Calculated properties

When LaHfIr2 in P4/mmm is calculated with LDA, the volume is 19.0 Å³ per atom.
When 2H-MoTe2 (uniaxial strain ∥ [0001]: -1.5%) is calculated with r2SCAN+rVV10, the volume is 25.5 Å³ per atom. When unstrained MoTe2 (P63/mmc) is measured, the volume is 24.96 Å³/atom (diffraction).
When Na2SnGeCl6 in R3 (fixed Na2SnGeBr6 cell) is calculated with HISS (remark: doubtful: a control may not isolate what it is meant to, or may not be quite as described; without LO-TO splitting), the top optical phonon is 319 cm⁻¹.
We ran r2SCAN on ZrTa2Nb3 in P4/mmm and found that its lattice constant a is 3.335 Å, its lattice constant c is 10.15 Å, its density is 10.76 g/cm³ and its mean distance to the nearest neighbour is 2.863 Å.
We ran PBEsol on CaB2C2 in I4/mcm and found that its energy of formation is -0.36 eV per atom.
We ran HSE06 on Ga2BiSb in P-4m2 and found that its calculated band gap is 0.00 eV.
When LaCu2Ga2 in I4/mmm is calculated with HSE06 (remark: without LO-TO splitting), the top optical phonon is 209 cm⁻¹.
When Al3PAsSb in Cm (strained +4.5% in shear between [010] and [001]) is calculated with HSE06, the mean distance to the nearest neighbour is 2.440 Å, the shortest distance from Al to its first shell of neighbours is 2.364 Å and the longest distance from Al to its first shell of neighbours is 2.638 Å.
We ran HSEsol on W4VC5 in P-6m2 and found that its density of states within about 0.2 eV of the Fermi level is 0.219 states/eV per atom.
We ran PET-MAD-S 1.6 (machine-learned potential) on LaMg in Imma and found that its energy of formation is -0.07 eV per atom. In the lab, LaMg (Pm-3m) shows a formation enthalpy of -4.3 kcal/mol (298 K).
When KNaSnF6 in P312 (fixed KNaTiF6 cell) is calculated with DD-PBE0, the calculated band gap is 12.41 eV.
When HfAg5 in P4/mmm (biaxially strained by -1% in the (001) plane) is calculated with r2SCAN, the strain normal to the (001) plane is 1.337 %.